First-principles data

Crystal & Symmetry & System & Theory & Result & lab value \\
\hline
orthorhombic chromium sulfide chloride (CrSCl) & Pmmn & - & r²SCAN+rVV10 & exfoliation energy per unit area 15.9 meV Å⁻² & - \\
monoclinic calcium iridium phosphide (Ca$_4$Ir$_8$P$_7$) & P2$_1$/m & - & r²SCAN & elongation of the equilibrium crystal shape 1.01; flatness of the Wulff polyhedron 1.07; area fraction of the dominant facet family in the Wulff shape 15 %; weighted surface energy of the Wulff shape 1.277 J/m2; nanoparticle formation energy (size 5 nm) -0.835 eV per atom; sphericity of the equilibrium crystal shape 0.96 & - \\
Ba2WO5 & Pnma & atoms: as cut & G0W0 from r²SCAN & bandgap calculated with G0W0 4.70 eV & band gap = 3.9 eV (powder, UV-vis diffuse reflectance) \\
cubic tantalum carbide & - & (100)-oriented surface, sites: 1 & RPA, on RPBE's structures & RPA adsorption energy of CO -0.57 eV & - \\
CoGa2Se4 & P-3m1 & (0001) surface & r²SCAN+rVV10 & electron work function 4.4 eV & - \\
α-strontium cyanamide & - & - & the study of doping limits (r²SCAN, against HSE06's band edges) & p-type pinning energy relative to the VBM 1.36 eV & - \\
monoclinic HgZn$_{31}$O$_{16}$Se$_{16}$ & C2 & (310)-oriented surface & r²SCAN & surface energy per unit area 0.6 J/m2 & - \\
tetragonal lanthanum palladium gallium germanide (La$_2$Pd$_4$GaGe$_3$) & P4mm & - & r²SCAN & ΔH$_f$ -0.9 eV per atom & - \\
CdC4HO4N3·2H2O & P21/c & (10-1) surface & r²SCAN+rVV10 & surface energy per unit area 0.5 J/m2 & - \\
Cs2Ag2SnTe4 & C222 & - & HSE06 & calculated energy band gap 1.1 eV & - \\
orthorhombic calcium lutetium zirconium nitride (CaLu$_2$ZrN$_4$) & Cmmm & - & r²SCANh & net magnetic moment μ 0.0 Bohr magnetons per atom & - \\
tetragonal ThCr$_2$Ge$_2$C & P4/mmm & - & r²SCAN & volume per atom 15 Å³ per atom & - \\